DFT results

When 4H-SiC (P63mc) is calculated with r2SCAN, the V/N is 10.3 A^3/atom. Experiment gives SiC (R3m) a volume of 10.33 Å³/atom (diffraction). We ran r2SCAN on Ti₃Al₂N₅ (C2/m) and found that its V/N is 9.0 A^3/atom. When Ga₂AlSbAs₂ (C2) is calculated with LDA, the V/N is 24.0 A^3/atom. When Li₂MgPb (P6₃/mmc) is calculated with PBEsol, the V/N is 22.1 A^3/atom. When Li2MgPb (Fm-3m) is measured, the volume is 19.49 Å³/atom (diffraction). We ran LDA on Ni₄InSb (P6̄m2) and found that its V/N is 13.0 A^3/atom. When Ge (I4/mmm) is calculated with PET-OMat-S+D3(BJ) (machine-learned potential), the V/N is 24.5 A^3/atom. Measurements on Ge (Fd-3m) find a volume of 22.63 Å³/atom (298 K, diffraction). We ran PBEsol on smithsonite (ZnCO₃) (R3̄c) and found that its V/N is 9.3 A^3/atom. Measurements on ZnCO3 (R-3c) find a volume of 9.39 Å³/atom (diffraction). We ran MEAM (force field) on Fe₂Mn (P3̄m1) (remark: not the ground state) and found that its V/N is 12.0 A^3/atom. When Ta₃NbC₄ (Pm3̄m) is calculated with r2SCAN, the V/N is 11.1 A^3/atom. When CdI2-type HfSe₂ is calculated with PBE+D3(BJ), the V/N is 24.2 A^3/atom. When Ta2WNb2MoC3N3 (Cm) is calculated with PBEsol, the V/N is 10.4 A^3/atom. When CdZnTe₂ (I4̄2d) is calculated with revPBE+D3(BJ), the V/N is 30.9 A^3/atom. When Hf₈Zr₄AlGa₃ (Fmm2) is calculated with LDA, the V/N is 19.4 A^3/atom. When ScAl₃N₄ (Pm3̄m) is calculated with RPBE, the V/N is 9.6 A^3/atom. When rhombohedral CdSnO₃ is calculated with PBEsol, the V/N is 12.9 A^3/atom. When TaNb (R-3m) is calculated with PBEsol, the V/N is 17.5 A^3/atom.